Simulation summary

Fe7Ni in Fm-3m
functional: r²SCAN+rVV10
remark: not the ground state
atomic volume: 11.8 A^3/atom

BiAg2AsSe4 in Imma
functional: SevenNet-l3i5 (machine-learned potential)
atomic volume: 23.7 A^3/atom

BiInRb2I6 in Fm-3m
functional: DFT (PBEsol)
ΔHf: -1.04 eV/atom

Ga3AlS4Br4 in Cm
functional: GW (G₀W₀@r²SCAN)
calculated min. direct gap: 4.564 eV

InKS2 in Pna21, (100)-plane biaxial strain: +2%
functional: DFT (PBEsol)
calculated Eg: 1.95 eV

C13H6F3I2N in P212121, at 6 GPa
functional: PET-OMAD-S+D3(BJ) (machine-learned potential)
atomic volume: 10.3 A^3/atom
experiment: C13H6F3I2N (P212121) at ambient pressure: volume = 13.91 Å³/atom (120 K, diffraction)

Rh3CaGe2 in P6/mmm
functional: MS1
atomic volume: 17.0 A^3/atom

NiPt6Fe in P4/mmm, +4.5% (001) biaxial strain, out-of-plane dimension fixed
functional: DFT (PBEsol)
net spin moment: 0.20 Bohr magnetons per atom

In4Sb3PS4 in Cm, in the unit cell of In4As3PS4
functional: hybrid DFT (HSE06)
calculated Eg: 0.00 eV

Ni2PdCo3 in P2/m
functional: EAM (force field)
atomic volume: 11.8 A^3/atom

CoPtO2 delafossite
functional: SOGGA11
atomic volume: 10.2 A^3/atom

Cu2LuO4 in I41/a, uniaxial strain ∥ [001]: -1%
functional: PBEsol+DMFT
calculated Eg: 0.00 eV

CdHg2SeTe2 in P3m1
functional: PET-OMat-S (machine-learned potential)
ΔHf: -0.29 eV/atom

GaZnAsS in R3m, (0001)-plane biaxial strain: +1.6%
functional: r²SCAN+D3(BJ)-ATM
atomic volume: 21.5 A^3/atom

C8H2I4O4 in C2/m, at 4.5 GPa
functional: DFT (LDA)
calculated Eg: 1.66 eV

AgYTe2 in C2/m
functional: DD-RSH-CAM
calculated min. direct gap: 1.756 eV

high-temperature hexagonal Al2BaO4, uniaxial strain ∥ [0001]: +1.2%
functional: MS2
atomic volume: 14.9 A^3/atom
experiment: unstrained Al2BaO4 (P6322): volume = 14.82 Å³/atom (diffraction)

TaCsF6 in R-3
functional: DFT (PBEsol)
remark: doubtful
c-axis length: 17.21 Å

NbZr2HfS8 in C222
functional: GFN1-xTB (tight binding)
density of states within about 0.4 eV of the Fermi energy: 0.672 states/eV per atom

MgCd2SSe2 in P-3m1
functional: PET-MAD-S 1.6 (machine-learned potential)
compression modulus: 69 GPa

In2Ti6O in Fm-3m
functional: DFT (PBEsol)
atomic volume: 15.6 A^3/atom

Cu2GeTe3 in Cm, ordered Imm2 structure
functional: DFT (r2SCAN)
density of states within about 0.4 eV of the Fermi energy: 0.196 states/eV per atom

Cd4ZnO5 in R3m
functional: MACE-MPA-0 (machine-learned potential)
second-order elastic constant C44: 15.07 GPa
Poisson's ratio from the Hill-averaged bulk and shear moduli: 0.405
longitudinal wave speed cL in a polycrystal: 4.389 km/s
polycrystalline transverse sound velocity: 1.754 km/s
Debye temperature from elastic constants: 234.4 K

MgIn2SiN4 in I-42m
functional: hybrid DFT (HSE06)
calculated min. direct gap: 2.676 eV

ordered Ga0.875Al0.125S in P3m1
functional: rVV10
compression modulus: 36 GPa

CuS2C2O6F6 in P-1, -1.5% uniaxial strain along [010], other dimensions held
functional: HLE16
net spin moment: 0.06 Bohr magnetons per atom

thiourea (CH4N2S) phase VI, under 4 GPa
functional: HSE06+D3
atomic volume: 8.9 A^3/atom

Sn2Te3 in R-3m, (0001)-plane biaxial strain: +3%
functional: r²SCAN+rVV10
remark: doubtful: it relaxed to a cell whose proportions differ from the given one's by over 8%
density of states within about 0.2 eV of the Fermi energy: 0.309 states/eV per atom
energy relative to the unstrained structure: 11.72 meV atom⁻¹
average in-plane stress (tensile positive): 1.083 GPa

C6H11NO5 in P1
functional: DFT (LDA)
calculated Eg: 4.58 eV

Pb2ZnBeAs4 in I-42m
functional: MACE-MPA-0 (machine-learned potential)
remark: without LO-TO splitting
highest Γ-point phonon frequency: 479 cm^-1

PbTaNbV2O11 in R3m
functional: TASK
orientationally averaged effective hole mass (harmonic average): 2.114 m₀

InPt2Ti2 in P4/mbm
functional: DFT (r2SCAN)
density of states within about 0.2 eV of the Fermi energy: 0.646 states/eV per atom